Q: What does DFT (PBE) give for the ZrGa2-type TiAl2(100) surface (d_slab = 5.9 Å)?
A: The average nearest-neighbour interatomic distance is 2.764 Å, the film thickness t from the outermost nuclear positions is 4.119 Å and the min. internuclear distance is 2.738 Å.

Q: What does HSE06 hybrid DFT give for rhombohedral AlIn3Sb3N (R3m)?
A: The calculated bandgap is 0.00 eV.

Q: What does DFT (PBE) give for Ag(Al)× in cubic intermetallic Al3Ag (Pm-3m) (32-site supercell)?
A: The average outward displacement of the defect's nearest neighbors is -0.002 Å and the maximum host-atom displacement is 0.034 Å.

Q: What does DFT (PBEsol) give for GeSi2C2Sn (Cm)?
A: The electronic DOS in a window of about ±0.4 eV centered on the Fermi energy is 0.180 states/eV per atom.

Task: estimate the DFT (PBE) result for a (11-20) slab of trigonal cadmium mercury selenide (CdHgSe2) (P3m1) (d_slab = 4.4 Å).
Answer: surface formation energy 0.13 J/m²

In the lab, SiO2 (amorphous) shows an ionisation energy of 9.4 eV.
Q: What does r²SCAN+rVV10 give for the rutile-type silicon dioxide(001) surface (d_slab = 9.4 Å)?
A: The ionization potential (IP) is 7.04 eV.

Task: estimate the r2SCAN meta-GGA result for Ba2SrPt3Sb3 (R32).
Answer: electronic DOS in a window of about ±0.4 eV centered on the Fermi energy 0.516 states/eV per atom

Q: What does PET-OMAD-S+D3(BJ) (machine-learned potential) give for a 2D form of tetragonal AuBr (gold monobromide) (P4_2/ncm) (4 monolayers)?
A: The cleavage energy Ecl is 0.50 J/m².

As measured, RbF (Fm-3m) has a band gap of 10.3 eV.
Task: estimate the HSE06+D3(BJ) result for rock-salt RbF (Fm-3m).
Answer: calculated maximum bandgap in the neighbourhood of the Fermi energy 7.431 eV and calculated energy separation between the highest filled and lowest empty states 7.431 eV

Task: estimate the DFT (PBEsol) result for trigonal lithium fluoride (Li2F) (P-3m1).
Answer: ΔHf -1.96 eV atom⁻¹

Task: estimate the PBE+D3 result for Sb(Te) in tetragonal Zn3SeTe2 (I-4m2) (site fraction 1/10) (remark: doubtful).
Answer: net spin magnetic moment per cell 0.409 Bohr magnetons and highest spin moment of any atom 0.120 Bohr magnetons

Task: estimate the DFT (PBE) result for the orthorhombic intermetallic FeNi2Zn(110) surface (Pmmm) (d_slab = 4.1 Å).
Answer: calculated bandgap 0.00 eV

Task: estimate the SevenNet-0 (machine-learned potential) result for MnFeCo2 (P4mm) (remark: without LO-TO splitting).
Answer: top zone-centre optical mode 341 1/cm

Q: What does DFT (PBEsol) give for a (001) slab of orthorhombic cobalt tungsten phosphide (CoWP) (Pnma) (d_slab = 13.5 Å)?
A: The electronic DOS in a window of about ±0.2 eV centered on the Fermi energy is 0.690 states/eV per atom.

Task: estimate the DFT-LDA result for a 2D form of orthorhombic MnFePBr (Pmm2) (4 monolayers).
Answer: magnetic moment per atom 1.00 Bohr magnetons per atom

Q: What does PET-MAD-S 1.6 (machine-learned potential) give for the (111) surface of fluorite-type CoSi2 (Fm-3m) (15.3 Å film)?
A: The surface formation energy is 1.50 J/m².

Task: estimate the revPBE result for the tetragonal CaYAsS(110) surface (P4/mmm) (d_slab = 11.4 Å).
Answer: ionization potential (IP) 3.86 eV

Q: What does PET-MAD-S 1.6 (machine-learned potential) give for monoclinic Ga6NP2As3 (Cm)?
A: The ΔHf is -0.35 eV atom⁻¹.

Task: estimate the DFT (PBE) result for the monoclinic PtNiGeSi(010) surface (P2_1/m) (d_slab = 7.2 Å).
Answer: average nearest-neighbour interatomic distance 2.331 Å, film thickness t from the outermost nuclear positions 5.734 Å and min. internuclear distance 2.261 Å

Q: What does DFT (PBEsol) give for B2 CoAl (Pm-3m)?
A: The electronic DOS in a window of about ±0.2 eV centered on the Fermi energy is 0.402 states/eV per atom.

Task: estimate the DFT (PBEsol) result for BCT-zinc(II) oxide (+3% biaxial strain in the (001) plane).
Answer: lattice parameter a 5.693 Å and lattice parameter c 3.136 Å

Q: What does B3LYP give for CsAgO (I4/mmm)?
A: The calculated maximum bandgap in the neighbourhood of the Fermi energy is 3.228 eV and the calculated energy separation between the highest filled and lowest empty states is 3.228 eV.

Q: What does DFT-LDA give for V(S)× (site 3 of 3) in monoclinic W4Se5S3 (Cm) (24-atom host supercell, chemical potentials taken from the elemental phases) (remark: doubtful: it includes the strain energy of another functional's geometry)?
A: The formation energy is 4.09 eV.

Task: estimate the r2SCAN meta-GGA result for Cd(Li) (3-fold site) in hexagonal intermetallic LiCaSn (P-6m2) (site fraction 1/12).
Answer: lattice parameter a 4.896 Å, lattice parameter c 10.88 Å, average nearest-neighbor distance at the 3-coordinate dopant site 2.870 Å and relative variation of the volume per atom 0.168 %

When undoped HfO2 (monoclinic, P21/c) is measured, the band gap is 5.7 eV.
Q: What does DFT (PBEsol) give for Y(Hf) in t-hafnia (site fraction 1/8)?
A: The calculated maximum bandgap in the neighbourhood of the Fermi energy is 4.629 eV and the calculated energy separation between the highest filled and lowest empty states is 0.000 eV.

Task: estimate the HSE06@PBE result for the trigonal MgZnSSe(11-20) surface (P3m1) (d_slab = 8.1 Å).
Answer: CBM depth below vacuum 3.32 eV

As measured, ZrO2 (phase not stated) has a band gap of 5.8 eV.
Q: What does PW91 give for anatase-type zirconium dioxide?
A: The calculated bandgap is 3.91 eV.

Task: estimate the HSE03 result for a 2D form of rhombohedral tin zinc selenide (SnZnSe2) (R3m) (2 monolayers) (remark: doubtful).
Answer: CBM depth below vacuum 5.85 eV

Task: estimate the DFT (PBE) result for a 2D form of InCr3O4Cl4 (remark: doubtful).
Answer: ionization potential (IP) 5.65 eV

Q: What does DFT (PBE) give for Hg3Zn2Se2Te3 (R3m)?
A: The average volume per atom is 31.4 Å³/atom.

Q: What does DFT-LDA give for the trigonal intermetallic MnFeNi(11-20) surface (P3m1) (d_slab = 3.6 Å) (remark: doubtful)?
A: The electronic DOS in a window of about ±0.2 eV centered on the Fermi energy is 1.797 states/eV per atom.

When LiTaO3 (R3c) is measured, the volume is 10.56 Å³/atom (diffraction).
Task: estimate the MACE-MPA-0 (machine-learned potential) result for ferroelectric LiTaO3 (R3c).
Answer: average volume per atom 10.9 Å³/atom